Computed values

According to GGA-PBEsol, In2GaAlO6 (Cm) has a formation energy of -1.97 eV/atom.

At the GGA-PBEsol level, Hf3SnO8 (Pmmm) shows a volume of 10.7 Å³/atom.

According to GGA-PBE, layered hexagonal AlN (biaxial ε_∥ = -0.75%, (10-10) plane) has a volume of 9.9 Å³/atom. In experiments on unstrained AlN (P63mc), the volume is 10.43 Å³/atom (diffraction).

At the TPSS level, CsCl-type NbRu shows a volume of 15.9 Å³/atom. Measurements on it find a volume of 16.14 Å³/atom (diffraction).

At the SevenNet-l3i5 (machine-learned potential) level, Al3InP4 (P-43m) (biaxial ε_∥ = +0.5%, (001) plane) shows a lowest optical phonon at the zone centre (negative if imaginary) of 101.4 cm⁻¹.

According to GW (G₀W₀@PBE), zinc-blende AlP has a calculated smallest direct gap of 4.117 eV. In the lab, it shows a smallest direct gap of 3.6 eV (298 K).

According to GGA-PBE, a sheet of WSeTe has a mean distance to the nearest neighbour of 2.611 Å, a height between the outermost atoms of 3.675 Å, a lattice constant a of 3.441 Å, a lattice constant b of 5.944 Å and a mean distance from the W site to its 6 nearest neighbours of 2.646 Å.

According to PBE0@PBE, an atomically thin sheet of Sb4SeTe5 (biaxially strained in plane by +0.5%) has an ionization energy of 5.52 eV.

According to r²SCAN, SiGa (Pm-3m) has a mean Fermi velocity of 15.82 10⁵ m/s.

According to MACE-MPA-0 (machine-learned potential), In3PAs2 (P3m1) has a formation energy of -0.24 eV/atom.

According to r²SCAN, Pb2Sn2TeSSe2 (P4/mmm) has a volume of 29.2 Å³/atom.

According to GLLB-SC, CaAl2ZrO6 (R32) has a calculated smallest direct gap of 6.511 eV.

At the HSE level, an atomically thin sheet of ScBiSb2Se2Te4 (+3% uniaxial strain along the shortest lattice vector) shows a calculated smallest direct gap of 1.579 eV.

At the PET-OMat-S (machine-learned potential) level, ReMnPt4Ga2 (R-3m) shows a volume of 15.4 Å³/atom.

At the r²SCAN level, an atomically thin sheet of GeSSe (uniaxial strain ε_yy = -2.4%, y in-plane and ⊥ shortest lattice vector) shows an energy relative to the unstrained cell of 6.265 meV/atom and a uniaxial stress, positive in tension of -2.115 N/m.

At the RPBE level, an atomically thin sheet of PbSb2Te4 shows an electron affinity of 4.09 eV.